Crystal  Space group  System  Theory  Remark  Result  observed
Ta3C2N  R32  -  PBEsol  -  average volume per atom 11 Å3/atom  -
HfZrS<sub>2</sub>TeSe  -  two-dimensional crystal  AM05  doubtful: it includes the strain energy of another functional's geometry  alloy formation energy referenced to the corresponding HfZrS<sub>2</sub>Se<sub>2</sub> and HfZrS<sub>2</sub>Te<sub>2</sub> sheets 6.190 meV atom⁻¹  -
chalcopyrite CuInTe<sub>2</sub>  -  (110) facet, 6.7 Å film  r2SCAN  -  electron affinity χ 4.4 eV  -
Pd  Fm-3m  (111) surface, 17.9 Å film  PBEsol  -  WF 5.4 eV  work function = 5.55 eV ((111) face)